DFT results

According to SCAN, orthorhombic PbSi2CGe2 (space group Imm2) (remark: doubtful: it includes the strain energy of another functional's geometry) has a ΔE_f of 0.29 eV/atom.

At the PBE+U level, CaRhCrO4 (space group P212121) shows a lattice parameter a of 5.798 Å, a unit-cell parameter b of 6.238 Å and a c-axis lattice parameter of 10.25 Å.

According to PBE, rhombohedral PbSn (space group R-3m) (+3% biaxial strain parallel to (10-10), zero out-of-plane strain) has a mean distance to the closest neighbouring atom of 3.500 Å, a shortest bond length from Sn to its first coordination sphere of 3.500 Å and a maximum distance from Sn to its first-shell neighbors of 3.607 Å.

According to PBE, hexagonal FePtAs (space group P-62m) (-1.2% isotropic strain within the (0001) plane) has an out-of-plane strain normal to (0001) of 1.811 %.

At the PBE level, rhombohedral Ti8C5 (space group R-3m) ([0001] axis strained uniaxially by -1.5%) shows a D(E) averaged from about 0.4 eV below to about 0.4 eV above E_F of 0.505 states/eV per atom, an E_strain of 2.410 meV per atom and a uniaxial stress σ (positive in tension) of -4.160 GPa.

According to PBEsol, monoclinic In3AlP4 (space group Cm) (lattice fixed to that of Ga3AlP4) has a conduction-band effective mass of 0.33 m_e.

At the PBEsol level, rhombohedral PdAu (space group R-3m) (-1.5% biaxial strain parallel to (10-10), zero out-of-plane strain) shows a mean distance to the closest neighbouring atom of 2.768 Å, a shortest bond length from Au to its first coordination sphere of 2.768 Å and a maximum distance from Au to its first-shell neighbors of 2.807 Å.

At the PBEsol level, monoclinic CoPdGe2 (space group P21) (-2% isotropic strain within the (001) plane) shows a lattice parameter a of 4.665 Å, a unit-cell parameter b of 4.631 Å, a c-axis lattice parameter of 5.122 Å, a ρ_calc of 9.323 g/cm³, a mean distance to the closest neighbouring atom of 2.382 Å and a shortest bond length from Pd to its first coordination sphere of 2.464 Å.

At the PBEsol level, tetragonal PbTiO3 (space group P4mm) (+3% biaxial strain in the (001) plane) shows a lattice parameter a of 3.991 Å, a mean distance to the closest neighbouring atom of 2.028 Å, a shortest bond length from Pb to its first coordination sphere of 2.540 Å and a maximum distance from Pb to its first-shell neighbors of 2.847 Å. As measured, unstrained PbTiO3 (tetragonal perovskite, P4mm) has a = 3.904, c = 4.152 Å (300 K).

According to Stillinger-Weber (force field), Hg4SSeTe2 (space group Cm) has a cell volume per atom of 29.9 Å^3/atom.

According to r2SCAN+rVV10, trigonal GeBi2Ga2Te7 (space group P3m1) (under 6 GPa pressure) has a calculated bandgap of 0.00 eV.

According to r2SCAN, monoclinic Ca2Ti4V2O13 (space group C2/m) has a highest spin magnetic moment among all atomic sites of 1.810 Bohr magnetons.

At the PBE+SOC level, Ru5Rh (space group P-3m1) (+1.2% biaxial strain in the (0001) plane) shows a D(E) averaged from about 0.4 eV below to about 0.4 eV above E_F of 0.968 states/eV per atom.

According to Buckingham (force field), trigonal TiO2 (space group P3121) (-1% isotropic strain within the (0001) plane) has a cell volume per atom of 21.3 Å^3/atom. In the lab, unstrained TiO2 (P42/mnm) shows a volume of 10.41 Å³/atom (diffraction).

At the MACE-MPA-0 (machine-learned potential) level, trigonal CrFeAs2 (space group P-3m1) (+1.5% biaxial strain parallel to (0001), zero out-of-plane strain) (remark: doubtful: it relaxed to a cell whose proportions differ from the given one's by over 8%) shows an E_strain of 3.487 meV per atom and a mean biaxial stress (tension positive) of 2.380 GPa.

According to PBE, monoclinic InGa2AlO6 (space group Cm) (under 6 GPa pressure) has a lattice parameter a of 11.10 Å, a unit-cell parameter b of 3.056 Å, a c-axis lattice parameter of 6.540 Å, a ρ_calc of 5.875 g/cm³, a mean distance to the closest neighbouring atom of 1.903 Å and a shortest bond length from O to its first coordination sphere of 1.805 Å.

At the RPBE level, orthorhombic K2SbNbO6 (space group Pmm2) (-3% isotropic strain within the (100) plane) (remark: doubtful) shows an orientationally averaged effective hole mass (harmonic average) of 1.191 m_e.

According to PET-OMat-S (machine-learned potential), rhombohedral Pb3Si3N8 (space group R3) has an isotropic shear modulus μ (Hill approximation) of 47.36 GPa, a Hill-averaged Young's modulus of 126.9 GPa, an elastic constant C11 of 183.1 GPa, an elastic constant C12 of 79.98 GPa, an elastic constant C13 of 100.1 GPa and an elastic constant C33 of 301.3 GPa.

According to PBE, tetragonal In2GaAs3 (space group I-4m2) has a lowest zone-center optical phonon frequency (negative if imaginary) of 49.81 1/cm.

According to MACE-MPA-0 (machine-learned potential), trigonal CdZnS2 (space group P3m1) (lattice fixed to that of CdZnSe2) has an isotropic shear modulus μ (Hill approximation) of 18.25 GPa, a Hill-averaged Young's modulus of 44.05 GPa, an elastic constant C11 of 48.81 GPa, an elastic constant C12 of 16.92 GPa, an elastic constant C13 of 7.07 GPa and an elastic constant C33 of 66.24 GPa.

At the PBEsol level, orthorhombic TaSb2VO10 (space group Amm2) (+2.25% isotropic strain within the (010) plane) shows a maximum distance from Sb to its first-shell neighbors of 2.030 Å and an out-of-plane strain normal to (010) of -0.512 %.

At the PBEsol level, tetragonal Hf4TiN5 (space group I4/mmm) (-0.5% isotropic strain within the (001) plane) shows a D(E) averaged from about 0.2 eV below to about 0.2 eV above E_F of 0.334 states/eV per atom, an E_strain of 1.206 meV per atom and a mean biaxial stress (tension positive) of -3.592 GPa.

At the LDA level, CsCl-type ZrRu (-1.2% isotropic strain within the (001) plane) shows a D(E) averaged from about 0.2 eV below to about 0.2 eV above E_F of 0.321 states/eV per atom, an average v_F of 7.110 10⁵ m/s, an E_strain of 5.911 meV per atom and a mean biaxial stress (tension positive) of -4.894 GPa.

At the PBE level, Hf2CoNi3Si4 (space group C222) shows a cell volume per atom of 13.6 Å^3/atom.